DFT results

1. H-LaBO3 (space group P21/m), +2% uniaxial strain along [001], other dimensions held: PBE+D3 (remark: doubtful) electron effective mass m* 2.93 m0
2. WVS2Te2 (space group P-6m2), on the lattice of WMoS2Te2: PBE+D3(BJ) net spin moment 0.2 Bohr magnetons per atom
3. ordered CdS<sub>0.8</sub>Se<sub>0.2</sub> (space group R3m, #160), at 2 GPa: MACE-MPA-0 (machine-learned potential) V/N 26 A^3/atom
4. cubic Laves phase Au<sub>2</sub>Bi: GGA-PBEsol V/N 21 A^3/atom; vs measured: volume 20.87 Å³/atom (diffraction)
5. ordered GeS<sub>1.5</sub>Se<sub>0.5</sub>, atomically thin sheet: r2SCAN+rVV10 (remark: doubtful) electron effective mass m* 0.28 m0
6. In<sub>2</sub>NP (space group P-4m2, #115): GGA-PBE crystallographic density D<sub>x</sub> 5.471 g/cm^3, mean nearest-neighbour (NN) spacing 2.326 Å, unit-cell parameter a 3.895 Å, cell length c 5.494 Å, mean distance d<sub>avg</sub> of the 4 nearest atoms from the In site 2.390 Å
7. Ge4S2SeTe (space group Pm), +2% biaxial strain in the (001) plane, other dimensions held: r²SCAN theoretical E<sub>g</sub> 1.0 eV
8. 4H-silicon carbide: GGA-PBEsol directionally averaged hole effective mass (harmonic mean) 0.621 m0; vs measured: hole mass 1 m_e (4H, density-of-states)
9. ordered In<sub>0.25</sub>Ga<sub>0.75</sub>As (space group Amm2, #38), +3% equibiaxial strain in (001): SevenNet-0 (machine-learned potential) V/N 26 A^3/atom
10. Bi2Se2Te, sheet: HSE06@PBE electron affinity χ 4.4 eV
11. orthorhombic dimolybdenum carbide: LDA (remark: without LO-TO splitting) highest-frequency Γ mode without LO–TO splitting 723 1/cm
12. Sc2VS4Cl2 (space group I4/mmm): LAK net spin moment 0.1 Bohr magnetons per atom
13. SbTaC2 (space group R3m): HSE03 theoretical E<sub>g</sub> 1.0 eV
14. Ba2ScSbS6 (space group Fm-3m): LDA DOS near E<sub>F</sub> (about ±0.2 eV) 0.259 states/eV per atom
15. Cd2HgCl6 (space group Immm): optB86b-vdW electron effective mass m* 0.34 m0
16. Fe<sub>3</sub>Li<sub>3</sub>O<sub>8</sub>Pd (space group R-3m, #166): SCAN (remark: doubtful: it includes the strain energy of another functional's geometry) formation energy from the elements -1.7 eV atom⁻¹
17. ZrWN2 (space group R-3m): r²SCAN V/N 11 A^3/atom
18. layered lithium niobite, at 3 GPa: LDA theoretical E<sub>g</sub> 1.7 eV
19. PtS<sub>4</sub>Se<sub>2</sub>Sn<sub>2</sub> (space group P3m1, #156), at 4 GPa: PBE+D3(BJ) V/N 20 A^3/atom
20. h-scandium nitride: GGA-PBEsol (remark: doubtful) ε<sub>s</sub> 35; vs measured: ScN (Fm-3m): static permittivity 29.5 (film, spectroscopic ellipsometry)
21. CrFe<sub>2</sub> (space group Fmmm, #69): GGA-PBEsol (remark: not the ground state) formation energy from the elements 0.0 eV atom⁻¹
22. Bi<sub>3</sub>O<sub>6</sub>Sc (space group R3, #146): MACE-MPA-0+D3(BJ) (machine-learned potential) bulk elastic modulus 97 GPa
23. C<sub>2</sub>HfNb (space group P4/mmm, #123), -0.8% equibiaxial strain in (100): PET-MAD-S 1.6 (machine-learned potential) energy relative to the unstrained structure 2.599 meV/atom, mean biaxial stress (tension positive) -4.508 GPa
24. L12 TiNi3 (space group Pm-3m): GGA-PBE average electron speed at the Fermi level 2.573 10⁵ m/s